| Formula | Space group | System | experiment | Functional | Remark | Result |
|---|---|---|---|---|---|---|
| In5GaN6 | P3m1 | (0001) in-plane biaxial strain of -1.5% | - | PET-OMat-S (machine-learned potential) | - | E_strain 5.425 meV per atom; mean biaxial stress (tension positive) -3.826 GPa |
| CaAl2 | P6/mmm | P6/mmm before relaxation | CaAl2 (Fd-3m): volume 21.49 Å³/atom (diffraction) | DFT (r2SCAN) | - | cell volume per atom 22.9 Å3/atom |
| Ni2AuSn | Pm-3m | - | - | DFT (r2SCAN) | - | cell volume per atom 14.5 Å3/atom |
| CsKTe | F-43m | - | - | HSE06@PBE | - | theoretical energy band gap 2.67 eV |
| InGa4AlN6 | P3m1 | - | - | rSCAN | - | theoretical minimum direct band gap 1.281 eV |
| W3AgS3 | P63/m | - | - | DFT (PBE) | doubtful: it includes the strain energy of another functional's geometry | formation enthalpy -0.20 eV per atom |
| Sc3Ga2AlN6 | Cm | (100) in-plane biaxial strain of +0.8% | - | DFT (r2SCAN) | - | electron effective mass 0.33 m_0 |
| CrBC | R-3m | - | - | DFT-LDA | doubtful: it includes the strain energy of another functional's geometry | formation enthalpy 0.30 eV per atom |
| hcp Ni | P63/mmc | no spin | Ni (Fm-3m): volume 10.94 Å³/atom (diffraction) | DFT (PBE) | - | cell volume per atom 10.9 Å3/atom |
| θ-CuGa2 | P4/mmm | (001) in-plane biaxial strain of +1.5% | - | PET-OMat-S (machine-learned potential) | - | lowest ω_opt(Γ) (< 0 if imaginary) 54.88 cm⁻¹ |
| Bi3SbSe3Te3 | Cm | (001) in-plane biaxial strain of +1% | - | DFT (r2SCAN) | - | maximum distance from Se to its first-shell neighbors 3.196 Å; out-of-plane strain ε_⊥ for the (001) orientation -0.622 % |
| K3Ta2NbO9 | P4/mmm | +4.5% shear strain between [100] and [001] | - | PBE0@PBE | - | theoretical energy band gap 4.12 eV |
| SrTiO3 | R3m | (11-20) in-plane biaxial strain of +0.75% | unstrained SrTiO3 (Pm-3m): volume 11.85 Å³/atom (diffraction) | DFT-LDA | - | cell volume per atom 11.6 Å3/atom |
| ZrTiSe4 | P2/m | (100) in-plane biaxial strain of -0.5% | - | DFT-LDA | - | electronic density of states near the Fermi level (within about 0.2 eV) 0.229 states/eV per atom; E_strain 0.499 meV per atom; mean biaxial stress (tension positive) -0.724 GPa |
| GeSnS2Se2 | - | sheet | - | DFT (r2SCAN) | - | lattice constant a 3.639 Å; cell length b 6.299 Å; average nearest-neighbour interatomic distance 2.502 Å; separation of the outermost nuclei along the surface normal 3.106 Å; shortest S–X distance (X in the first shell) 2.416 Å; maximum distance from S to its first-shell neighbors 2.569 Å |
| Ni4GeSi3 | Pm | - | - | DFT (PBE) | - | cell volume per atom 12.7 Å3/atom |
| rock-salt SnTe | Fm-3m | - | volume 31.55 Å³/atom (diffraction) | DFT-LDA | - | cell volume per atom 30.5 Å3/atom |
| Pb2CdTe3 | P-3m1 | - | - | DFT (PBEsol) | - | cell volume per atom 31.0 Å3/atom |
| TaRuCoPt | P4mm | - | - | PET-OMat-S (machine-learned potential) | - | C11 216.0 GPa; C12 236.7 GPa; C13 174.4 GPa; C33 344.7 GPa; C44 93.91 GPa |
| Y2Re4SiGeC2 | Amm2 | - | - | DFT (r2SCAN) | - | cell volume per atom 15.8 Å3/atom |
| YScInN3 | P3m1 | uniaxial strain ε = -1% along [0001] | - | DFT-LDA | - | electron effective mass 0.47 m_0 |
| Ni3Si | Pm-3m | (001) in-plane biaxial strain of -1% | - | GFN1-xTB (tight binding) | - | cell volume per atom 12.5 Å3/atom |
| Sr3Mo2O9 | R-3c | at a pressure of 6 GPa | - | mBJ | - | theoretical energy band gap 3.48 eV |
| CsB2C6 | Amm2 | - | - | DFT (PBE) | - | lattice constant a 6.100 Å; cell length b 5.100 Å; c lattice constant 9.052 Å; density ρ 2.673 g/cm^3; average nearest-neighbour interatomic distance 1.661 Å; shortest C–X distance (X in the first shell) 1.420 Å |